Calculated properties

1. post-perovskite calcium iridate: GGA-PBEsol total magnetic moment per atom 0.13 μB per atom; vs experiment: saturation moment per atom = 0.008 μB (polycrystal, 5 K, SQUID magnetometry)
2. NiSe (nickel(II) selenide) in R3m, #160: GGA-PBEsol calculated E_gap 0.00 eV
3. Hg₂SSe in P3m1, #156, (112̄0) slab, film 8.5 angstroms in thickness: GGA-PBE electron affinity 4.59 eV
4. GeBiSbSe₄ in R3m, #160, two-dimensional structure, layer count 1: r2SCAN+rVV10 enthalpy of formation -0.24 eV atom⁻¹
5. B1 scandium mononitride, (001) slab, film 15.8 angstroms in thickness: LAK electron affinity 3.35 eV
6. Sc₃In₂N₅ (scandium indium nitride) in C2/m, #12, nitrogen-site oxygen (O_N) (site 1 of 3), 1 in every 15 substituted: GGA-PBEsol substitutional energy -2.19 eV
7. Ta-Pt compound TaPt₃ in Pmmn, #59, (100) slab, film 6.8 angstroms in thickness: CHGNet 0.3.0 (machine-learned potential) surface formation energy 0.84 J/m²
8. In₃NPAs in Imm2, #44, (100) slab, film 4.0 angstroms in thickness: revTPSS ionization energy 4.69 eV
9. PbS (lead(II) sulfide), slab cut parallel to the (001) plane, roughly 12 angstroms thick: rVV10 ionization energy 4.43 eV
10. SnGeO₄ in P2, #3: GGA-PBE enthalpy of formation -1.45 eV atom⁻¹
11. LaYO₃ (lanthanum yttrium oxide) in P3m1, #156, (112̄0) slab, film 3.8 angstroms in thickness: GGA-PBE (remark: doubtful: it includes the strain energy of another functional's geometry) surface formation energy 0.89 J/m²
12. Hf₃SnSe₂S₆, neutral selenium-site vacancy (V_Se) in a sheet, 36 atoms/cell: GGA-PBEsol electron affinity 5.39 eV
13. MnZnPCl in R3m, #160: MACE-MPA-0+D3(BJ) (machine-learned potential) (remark: not the ground state) bulk modulus K 31 GPa
14. Be₂YNbSi₂ (beryllium yttrium niobium silicide) in P3̄m1, #164, neutral silicon on the niobium site (Si_Nb), biaxial ε∥ = +2%, (0001) plane in the ordered lattice's basis, cell size 24 atoms: GGA-PBEsol mean radial shift ⟨Δr⟩ of the defect's first neighbours (negative if inward) -0.020 angstrom, greatest distance moved by any host atom 0.051 angstrom
15. AlInGa2Cu2O8 in Pm: r²SCAN density of electronic states g(E) within roughly 0.4 eV on either side of the Fermi level 0.200 states/eV per atom, spin polarisation near the Fermi level -89.55 %, largest local spin magnetic moment μ_spin 0.658 μB
16. Mg-Zn-In compound Mg₃ZnIn₂ in P6̄2m, #189, neutral indium-site vacancy (V_In), relative to the pure elements, supercell of 36 atoms: RPBE (remark: doubtful: it includes the strain energy of another functional's geometry) energy of formation 0.25 eV
17. Ta, (110) film, about 14 Å thick, with Mo for the outermost Ta: GGA-PBE density of electronic states g(E) within roughly 0.2 eV on either side of the Fermi level 1.175 states/eV per atom
18. W3MoSi8 in Cmmm: MACE-MPA-0 (machine-learned potential) (remark: without LO-TO splitting) highest Γ-point phonon frequency 400 cm⁻¹
19. Ir-Pt compound IrPt in Pmmn, #59, platinum-site gold (Au_Pt), 1 in every 16 substituted: LAK density of electronic states g(E) within roughly 0.4 eV on either side of the Fermi level 1.167 states/eV per atom
20. MnAlGe (manganese aluminum germanide), slab cut parallel to the (100) plane, roughly 8 Å in thickness, outermost Mn sites occupied by Cr: RPBE density of electronic states g(E) within roughly 0.2 eV on either side of the Fermi level 0.491 states/eV per atom, spin polarisation near the Fermi level 9.64 %, largest local spin magnetic moment μ_spin 2.925 μB
21. Be2TaVB2 in P-6m2: GGA-PBEsol density of electronic states g(E) within roughly 0.4 eV on either side of the Fermi level 0.163 states/eV per atom
22. WMoSe4 in P-6m2, P substituting for Se (next to 3 Mo), under -1.6% of biaxial strain in the (0001) plane, 1 in 16: GFN1-xTB (tight binding) calculated width of the largest electronic gap close to EF 0.677 eV, calculated energy gap between occupied and unoccupied states 0.000 eV; vs experiment: Mo0.5W0.5Se2 (monolayer, P63/mmc): optical gap = 1.57 eV (monolayer, 300 K, photoluminescence)
23. hexagonal sodium bismuthide in P6₃/mmc, #194, (0001) slab, film 14.4 angstroms in thickness: GGA-PBEsol mean NN distance 3.150 angstrom, separation of the film's two opposite outermost atomic planes 12.57 angstrom, minimum atomic pair distance r_min 3.123 angstrom
24. beta-Sn3N4 in P63/m, (0001) surface, 6.9 Å film: GGA-PBE ionization energy 5.81 eV; vs experiment: Sn3N4 (Fd-3m): ionisation energy = 5.9 eV (film)